First-principles data

[DFT-PBEsol] MoO2 (space group Pm, monoclinic): atomic volume = 14.6 Å³/atom [expt.: MoO2 (P21/c): volume 10.83 Å³/atom (diffraction)]
[DFT (r2SCAN)] KYMn2O6 (space group Cmmm): ρ = 5.26 g cm⁻³, decomposition energy (negative if stable) = 62 meV/atom, cohesive energy of the solid = 5.31 eV/atom
[DFT (r2SCAN)] SnIrPa (space group F-43m, cubic): ρ = 12.55 g cm⁻³, cohesive energy of the solid = 6.35 eV/atom
[r2SCAN+U] Ti3Li2O6 (space group Cmc21, orthorhombic): ρ = 3.68 g cm⁻³, decomposition energy (negative if stable) = 79 meV/atom
[r2SCAN+rVV10] CuMnOF2 (space group C2/m): atomic volume = 12.3 Å³/atom
[hybrid DFT (HSE06)] MoTaBa2O6 (space group Fm-3m, cubic): spontaneous magnetization = 0.00 T
[r2SCAN+rVV10] BaSe3 (space group P-421m, tetragonal): ρ = 5.52 g cm⁻³, decomposition energy (negative if stable) = -43 meV/atom, cohesive energy of the solid = 3.85 eV/atom [expt.: density 5.52 g/cm³ (BaS3 type, X-ray powder diffraction)]
[r2SCAN+rVV10] PdNi2F6 (space group P-31m, trigonal): K0 = 110 GPa
[DFT (r2SCAN)] CoReTaGe (space group F-43m, cubic): ρ = 14.44 g cm⁻³, decomposition energy (negative if stable) = 244 meV/atom, cohesive energy of the solid = 6.09 eV/atom, Fermi-level density of states = 0.41 per eV per atom
[r2SCAN+rVV10] BaPbC2O6 (space group P-1, triclinic): atomic volume = 14.4 Å³/atom
[HSEsol] BaLaCuTe3 (space group Cmcm): computed band gap = 1.28 eV
[rev-vdW-DF2] Cs2Se (space group Fm-3m, cubic): ρ = 3.91 g cm⁻³, decomposition energy (negative if stable) = 16 meV/atom [expt.: Cs2Se (phase not stated): density 4.39 g/cm³ (pycnometric)]